Relaxed structures from a DFT study of S on O's site in PbTiO3 (P4mm)

They can include metastable forms and reference structures, such as a clean host or a free molecule. Learned potentials proposed many of the starting structures, and made any amorphous part.

A periodic cell (O35Pb12STi12, charge +6), relaxed in r2SCAN with forces of up to 0.28 eV/Å left:
60
Lattice="7.6846 -3.8423 4.4826 3.8423 7.6846 -4.4826 -3.8423 7.6846 4.4826" pbc="T T T"
O 3.845 5.879 -2.937
Ti 5.712 5.658 -2.443
O 5.632 5.727 -0.669
O 1.819 2.019 -0.623
O 2.004 5.755 -0.542
O 1.884 9.605 -0.466
Pb 0.035 11.661 -0.03
Pb 3.888 3.944 0.071
Pb 7.416 3.878 0.079
Pb 0.04 7.632 0.148
Pb 3.786 7.62 0.088
Pb 7.676 7.628 0.15
Pb 3.774 11.57 0.055
O 1.552 0.648 1.399
O 5.854 0.078 1.732
O 9.731 3.973 1.701
O 0.012 5.759 1.711
O -0.026 9.609 1.71
O 3.796 9.607 1.662
O 1.909 11.541 1.711
O 7.74 2.038 1.773
O 5.721 3.875 1.793
O 3.777 5.689 1.786
O 5.652 7.606 1.814
O 1.898 7.666 1.77
O 3.934 1.91 1.902
O 1.773 3.796 1.916
O 7.536 5.777 1.859
Ti 5.656 9.515 1.961
Ti 1.891 9.589 2.086
Ti 9.647 1.965 2.183
Ti 1.885 5.787 2.221
Ti 5.866 1.976 2.291
Ti 5.621 5.745 2.345
Ti 9.322 5.756 2.265
Ti 2.256 2.153 2.473
O 5.654 9.63 3.837
O 5.784 -1.921 3.906
O -1.903 5.642 3.922
O 1.929 9.641 3.885
O 1.855 5.87 4.017
O 5.865 1.848 4.052
O 1.944 1.841 4.204
O 5.691 5.774 4.162
Pb 6.943 11.368 4.174
S -2.116 8.285 4.336
Pb 7.603 0.124 4.515
Pb 0.489 7.664 4.521
Pb 3.881 7.878 4.559
Pb 3.833 3.819 4.753
O 5.917 -0.158 6.224
O 3.847 1.807 6.245
O 3.822 5.793 6.188
Ti 5.765 5.86 6.172
O -0.074 5.982 6.173
O 5.775 7.75 6.21
O 5.72 3.84 6.301
O 1.92 3.869 6.269
Ti 5.769 1.894 6.641
Ti 1.907 5.792 6.601

A periodic cell (O35Pb12STi12, charge +5, atomic moments summing to 0.8 μB), relaxed in r2SCAN with forces of up to 0.46 eV/Å left:
60
Lattice="7.6846 -3.8423 4.4826 3.8423 7.6846 -4.4826 -3.8423 7.6846 4.4826" pbc="T T T"
O 3.832 5.849 -2.879
Ti 5.723 5.674 -2.464
Ti 1.951 5.832 -2.272
O 5.689 5.74 -0.69
O 1.862 2.045 -0.611
O 1.971 5.744 -0.514
O 1.867 9.616 -0.397
Pb 3.9 3.915 0.039
Pb 3.804 11.583 0.042
Pb 7.422 3.875 0.065
Pb 3.81 7.615 0.088
Pb 0.018 7.629 0.187
Pb 7.678 7.61 0.156
O 1.492 0.663 1.442
O 3.801 9.597 1.624
O 5.854 0.086 1.737
O 0.007 5.744 1.726
O 3.792 5.674 1.75
O -0.029 9.624 1.722
O 1.928 11.562 1.681
O 7.738 2.041 1.756
O 5.741 3.878 1.784
O 9.727 3.986 1.805
O 5.647 7.593 1.774
O 1.897 7.663 1.795
O 3.947 1.917 1.861
O 1.779 3.771 1.857
O 7.538 5.793 1.895
Ti 5.662 9.516 1.981
Ti 1.907 9.611 2.042
Ti 1.906 5.746 2.186
Ti 5.865 1.96 2.288
Ti 9.312 5.758 2.334
Ti 5.625 5.741 2.353
Ti 2.27 2.138 2.455
O 5.63 9.536 3.818
O 1.975 9.735 3.841
O 5.717 -1.851 3.88
O -1.919 5.655 3.937
O 1.903 5.748 3.97
O 5.855 1.845 4.051
O 1.957 1.844 4.183
O 5.677 5.784 4.174
Pb 6.885 11.394 4.179
Pb 0.55 7.669 4.391
S -2.073 8.293 4.368
Pb 7.593 0.093 4.515
Pb 7.683 7.831 4.474
Pb 3.89 7.877 4.542
Pb 3.813 3.838 4.76
O -0.07 5.992 6.122
O 3.816 5.768 6.215
Ti 5.744 5.867 6.234
O 5.741 7.752 6.219
O 5.927 -0.166 6.257
O 3.847 1.805 6.259
O 5.731 3.839 6.318
O 1.897 3.866 6.267
Ti 1.87 5.827 6.585
Ti 5.766 1.891 6.655

A periodic cell (O35Pb12STi12, charge +2), relaxed in r2SCAN with forces of up to 0.16 eV/Å left:
60
Lattice="7.6846 -3.8423 4.4826 3.8423 7.6846 -4.4826 -3.8423 7.6846 4.4826" pbc="T T T"
O 3.839 5.758 -2.864
Ti 5.769 5.79 -2.476
O 5.763 5.826 -0.7
O 2.011 5.84 -0.602
O 1.967 9.564 -0.608
O 2.116 1.971 -0.504
Pb 3.911 4.044 -0.064
Pb 7.586 3.802 0.125
Pb 7.692 7.504 0.142
Pb 0.025 7.714 0.124
Pb 3.821 7.682 0.082
Pb 0.013 11.495 0.09
Pb 3.829 11.528 0.068
O 1.926 -0.016 1.407
Ti 1.739 1.891 1.398
O 1.918 3.873 1.434
O -0.068 1.893 1.523
O 9.592 3.823 1.634
O 3.858 5.789 1.636
O 5.645 0.058 1.743
O 5.635 3.804 1.734
O 0.007 5.769 1.652
O 1.928 7.689 1.681
O 0.014 9.633 1.682
O 3.889 9.598 1.675
O 1.943 11.526 1.655
O 7.628 1.916 1.813
O 7.63 5.679 1.775
O 5.788 7.674 1.761
Ti 9.605 1.937 2.118
Ti 1.927 5.721 2.054
Ti 9.56 5.734 2.122
Ti 1.953 9.609 2.139
Ti 5.723 5.776 2.229
Ti 5.766 9.582 2.234
Ti 5.735 1.942 2.275
O 3.574 1.925 2.382
S 2.377 1.957 3.603
O 1.922 5.703 3.835
O 5.651 -1.956 3.937
O -1.811 5.688 3.912
O 1.911 9.613 3.897
O 5.801 1.952 4.03
O 5.716 5.794 3.99
O 5.682 9.594 4.004
Pb 0.102 7.484 4.393
Pb 7.512 11.372 4.422
Pb 7.552 0.162 4.482
Pb 3.906 4.007 4.701
Pb 3.795 7.719 4.662
O 0.019 5.744 6.082
O 5.774 -0.028 6.19
O 5.771 7.696 6.212
O 1.949 3.838 6.256
O 5.794 3.887 6.296
O 3.844 5.837 6.322
O 3.852 1.931 6.363
Ti 5.743 1.901 6.628
Ti 1.89 5.75 6.671
Ti 5.816 5.793 6.653
